With PET-OMAD-S (machine-learned potential), we obtain for Cd$_2$Zn$_3$S$_2$Se$_3$ (space group R3m) (-1% (11$\bar{2}$0) biaxial strain) a strain energy per atom of 1.499 meV/atom and an average in-plane stress (tensile positive) of -1.042 GPa.
Calculations on HgPb$_2$Br$_4$ (space group C2/m) with DFT (r2SCAN) yield an E$_{form}$ of -0.97 eV atom⁻¹.
Calculations on HfZrRh$_2$As$_2$ (space group P$\bar{4}$m2) with hybrid DFT (HSE06) yield a lowest q = 0 optical phonon frequency ν$_{opt}$ (minus sign if imaginary) of 131.7 cm-1.
With HSE12s, we obtain for SrHg$_2$In$_2$ (space group I4/mmm) a N(E) within ~0.2 eV of E$_F$ of 0.302 states/eV per atom.
When BaCu2O2 (I41/amd) is measured, the volume is 16.48 Å³/atom (diffraction). Calculations on BaCu$_2$O$_2$ (space group I4$_1$/amd) with DFT-PBEsol yield a V/N of 16.0 Å³ per atom.
Calculations on Al$_2$B$_3$P$_4$As (space group R3m) with vdW-DF-C09 yield a m$_h$* (harmonic average over directions) of 0.395 m₀.
Calculations on LiHfNO (space group P$\bar{6}$m2) with DFT-PBEsol (remark: without LO-TO splitting) yield a maximum zone-center phonon frequency (no LO-TO splitting) of 609 cm-1.
Calculations on YPd$_6$Zn (space group P4/mmm) with DFT-PBEsol yield a B$_0$ of 161 GPa.
Calculations on Rb$_2$MgO$_2$ (space group Ibam) with DFT (r2SCAN) yield a m$_h$* (harmonic average over directions) of 2.155 m₀.
Calculations on Ta2CrCo (space group Fm-3m) with GAM yield a N(E) within ~0.2 eV of E$_F$ of 0.685 states/eV per atom, a mean carrier speed at the Fermi energy of 2.761 10⁵ m/s, a spin polarization around the Fermi energy of 46.19 %, a G$_H$ of 106.8 GPa, an E$_{Hill}$ of 274.3 GPa and a second-order elastic constant C$_{11}$ of 354.3 GPa.
With hybrid DFT (HSE06), we obtain for La$_2$InCu (space group Fm$\bar{3}$m) a second-order elastic constant C$_{44}$ of 23.32 GPa, a Poisson's ratio (Hill) of 0.323, a longitudinal sound velocity v$_l$ (polycrystalline) of 3.371 km s⁻¹, a polycrystalline shear wave velocity of 1.724 km s⁻¹ and a Debye temperature from elastic constants of 187.4 K.
With HISS, we obtain for Ge$_3$Si$_6$C (space group Cm) (ε_[001] = -1.5%, uniaxial) a computed E$_{gap}$ of 0.88 eV.
Calculations on CaAgSeCl (space group R-3m) (+1.5% biaxial strain in the (0001) plane) with MACE-MPA-0+D3(BJ) (machine-learned potential) yield a lowest q = 0 optical phonon frequency ν$_{opt}$ (minus sign if imaginary) of 45.21 cm-1.
Calculations on ZnAlB$_4$ (space group Immm) with DFT (r2SCAN) yield a bulk resistivity at room temperature of 5.1 μΩ·cm.
Calculations on Sr$_2$Zn$_3$Ge (space group R$\bar{3}$m) with DFT-PBEsol (remark: without LO-TO splitting) yield a maximum zone-center phonon frequency (no LO-TO splitting) of 159 cm-1.
With LAK, we obtain for HfMo$_2$SiC$_4$ (space group P3m1) a V/N of 13.1 Å³ per atom.
Calculations on TiTaNb$_4$N$_6$ (space group P$\bar{6}$m2) with DFT-PBEsol yield a N(E) within ~0.4 eV of E$_F$ of 0.280 states/eV per atom, a G$_H$ of 200.5 GPa, an E$_{Hill}$ of 501.8 GPa, a second-order elastic constant C$_{11}$ of 619.3 GPa, a second-order elastic constant C$_{12}$ of 216.7 GPa and a second-order elastic constant C$_{13}$ of 171.6 GPa.
Calculations on Cs$_2$Pb$_2$I$_5$Br (space group Amm2) with PET-OMat-S (machine-learned potential) yield a G$_H$ of 5.64 GPa, an E$_{Hill}$ of 14.93 GPa, a maximum zone-centre phonon frequency ω$_{max}$ of the modelled cell of 116.5 cm-1, a Poisson's ratio (Hill) of 0.325, a longitudinal sound velocity v$_l$ (polycrystalline) of 2.144 km s⁻¹ and a polycrystalline shear wave velocity of 1.093 km s⁻¹.
Calculations on Mg$_2$Al$_2$S$_2$Se$_3$ (space group P$\bar{3}$m1) with PET-OMat-S+D3(BJ) (machine-learned potential) yield a lowest q = 0 optical phonon frequency ν$_{opt}$ (minus sign if imaginary) of 38.99 cm-1.
With WC, we obtain for IrSb$_2$ (space group Fm$\bar{3}$m) a N(E) within ~0.2 eV of E$_F$ of 0.486 states/eV per atom and a mean carrier speed at the Fermi energy of 7.015 10⁵ m/s.
As measured, ZnS (cubic, F-43m) at ambient pressure has a refractive index of 2.35 (at 633 nm, bulk). As measured, ZnS (wurtzite, P63mc) at ambient pressure has a size of the birefringence of 0.004 (single crystal, at 1400 nm). As measured, ZnS (zinc blende, F-43m) at ambient pressure has an electronic permittivity of 5.1. Calculations on zinc monosulfide (space group P6$_3$mc) (5 GPa) with DFT-PBEsol yield a lowest q = 0 optical phonon frequency ν$_{opt}$ (minus sign if imaginary) of 19.37 cm-1, an average ε$_∞$ of 6.087, a long-wavelength index of refraction (isotropic average) of 2.467 and an optical birefringence (extraordinary minus ordinary) of 0.004.
With DFT (LDA), we obtain for ordered In$_{0.5}$Ga$_{0.5}$Te (space group Cm) a V/N of 27.8 Å³ per atom.
Calculations on In$_4$As$_2$PSb (space group I$\bar{4}$) with MS1 yield a V/N of 29.6 Å³ per atom.
Experimentally, Cd0.5Zn0.5S0.5Se0.5 (wurtzite, P63mc) has a band gap of 2.45 eV (film, 300 K, optical transmission). With HISS, we obtain for ZnCdSSe (space group Cm) (biaxially strained by +1% in the (001) plane, cell otherwise fixed) a computed E$_{gap}$ of 2.50 eV.